First-principles data

HgMg2SeTe2 (space group I-4m2) | PET-OMat-S (machine-learned potential) | elastic constant C44: 20.10 GPa | Poisson's ratio (Hill average): 0.331 | longitudinal speed of sound in a polycrystal: 3.350 km/s | transverse speed of sound in a polycrystal: 1.683 km/s | elastic Debye temperature: 176.1 K
SnSi5 (space group P3m1), on the lattice of GeSi5 | DFT-LDA | elastic constant C44: 48.47 GPa | Poisson's ratio (Hill average): 0.312 | longitudinal speed of sound in a polycrystal: 7.045 km/s | transverse speed of sound in a polycrystal: 3.681 km/s | elastic Debye temperature: 452.4 K
Mg2AsCl (space group R3m) | DFT (PBE) (remark: doubtful) | elastic constant C44: 9.11 GPa | Poisson's ratio (Hill average): 0.380 | longitudinal speed of sound in a polycrystal: 3.846 km/s | transverse speed of sound in a polycrystal: 1.692 km/s | elastic Debye temperature: 188.8 K
ordered Sn0.25Si0.75 (space group P-4m2), on the lattice of GeSi3 | PET-MAD-S 1.6 (machine-learned potential) | elastic constant C44: 48.80 GPa | Poisson's ratio (Hill average): 0.356 | longitudinal speed of sound in a polycrystal: 6.551 km/s | transverse speed of sound in a polycrystal: 3.100 km/s | elastic Debye temperature: 377.9 K
wurtzite GaN (space group P63mc) | PET-OMat-S (machine-learned potential) | elastic constant C44: 101.4 GPa | Poisson's ratio (Hill average): 0.222 | Vickers hardness (empirical estimate): 17.60 GPa | longitudinal speed of sound in a polycrystal: 7.429 km/s | transverse speed of sound in a polycrystal: 4.440 km/s | elastic Debye temperature: 643.4 K [lab value: C44 105 GPa (wurtzite), Poisson's ratio 0.183 (298 K), Vickers hardness 12 GPa (295 K), longitudinal speed of sound 7.799 km/s (single crystal, average of measured single-crystal elastic constants), transverse speed of sound 4.44 km/s (from the single-crystal elastic constants), Debye temperature 600 K (wurtzite)]
InSbS2 (space group R-3m) | PET-OMAD-S (machine-learned potential) | elastic constant C44: 30.87 GPa | Poisson's ratio (Hill average): 0.347 | longitudinal speed of sound in a polycrystal: 3.735 km/s | transverse speed of sound in a polycrystal: 1.808 km/s | elastic Debye temperature: 210.8 K
Pb3SnSeTe3 (space group P4/mmm) | SCAN | elastic constant C44: 15.67 GPa | Poisson's ratio (Hill average): 0.252 | longitudinal speed of sound in a polycrystal: 3.275 km/s | transverse speed of sound in a polycrystal: 1.886 km/s | elastic Debye temperature: 195.6 K
In3PAsSb (space group P3m1) | DFT (PBE) (remark: doubtful) | elastic constant C44: 21.04 GPa | Poisson's ratio (Hill average): 0.349 | Vickers hardness (empirical estimate): 2.343 GPa | longitudinal speed of sound in a polycrystal: 3.600 km/s | transverse speed of sound in a polycrystal: 1.735 km/s | elastic Debye temperature: 185.4 K
iron (Fe) (space group Fm-3m) | DFT (PBEsol) (remark: doubtful) | elastic constant C44: 266.0 GPa | Poisson's ratio (Hill average): 0.253 | longitudinal speed of sound in a polycrystal: 7.798 km/s | transverse speed of sound in a polycrystal: 4.487 km/s | elastic Debye temperature: 691.9 K [lab value: Fe (Im-3m): longitudinal speed of sound 5.952 km/s, transverse speed of sound 3.23 km/s (293 K, isotropic solid); Fe (phase not stated): Debye temperature 453 K (32 to 95 K, calorimetric, heat capacity Debye fit); Fe (α, Im-3m): Poisson's ratio 0.28 (293 K)]
TaMoN (space group P3m1) | PET-OMAD-S (machine-learned potential) | elastic constant C44: 104.7 GPa | Poisson's ratio (Hill average): 0.335 | longitudinal speed of sound in a polycrystal: 5.671 km/s | transverse speed of sound in a polycrystal: 2.823 km/s | elastic Debye temperature: 405.9 K
antimony trisulfide (Sb2S3) (space group R-3m) | PET-OMat-S+D3(BJ) (machine-learned potential) | elastic constant C44: 20.93 GPa
In3As2Sb (space group I-4m2) | DFT-LDA | elastic constant C44: 33.38 GPa | Poisson's ratio (Hill average): 0.297 | Vickers hardness (empirical estimate): 3.855 GPa | longitudinal speed of sound in a polycrystal: 3.920 km/s | transverse speed of sound in a polycrystal: 2.106 km/s | elastic Debye temperature: 226.2 K
niobium arsenide (NbAs) (space group I41md), on the lattice of NbP | MACE-MPA-0 (machine-learned potential) | elastic constant C44: 116.3 GPa | Poisson's ratio (Hill average): 0.332 | longitudinal speed of sound in a polycrystal: 7.608 km/s | transverse speed of sound in a polycrystal: 3.815 km/s | elastic Debye temperature: 510.4 K [lab value: unstrained NbAs (Weyl semimetal phase, I41md): Debye temperature 450 K (single crystal, calorimetric, thermal relaxation calorimetry)]
wurtzite InSb (space group P63mc) | DFT (PBE) (remark: doubtful) | elastic constant C44: 15.22 GPa | Poisson's ratio (Hill average): 0.291 | Vickers hardness (empirical estimate): 2.715 GPa | longitudinal speed of sound in a polycrystal: 3.359 km/s | transverse speed of sound in a polycrystal: 1.825 km/s | elastic Debye temperature: 182.9 K [lab value: InSb (F-43m): Poisson's ratio 0.298 (isotropic average of measured elastic constants), longitudinal speed of sound 3.59 km/s (293 K), transverse speed of sound 1.91 km/s (293 K); InSb (sphalerite, F-43m): Vickers hardness 220 kgf/mm² (square pyramid, H50); InSb (zincblende, F-43m): Debye temperature 203 K (300 K)]
LiFe6Ga4 (space group R-3m) | MACE-MPA-0 (machine-learned potential) | elastic constant C44: 37.77 GPa | Poisson's ratio (Hill average): 0.306 | longitudinal speed of sound in a polycrystal: 5.051 km/s | transverse speed of sound in a polycrystal: 2.668 km/s | elastic Debye temperature: 374.1 K
tungsten disilicide (WSi2) (space group P6422), on the lattice of TaSi2 | PET-OMat-S (machine-learned potential) | elastic constant C44: 110.6 GPa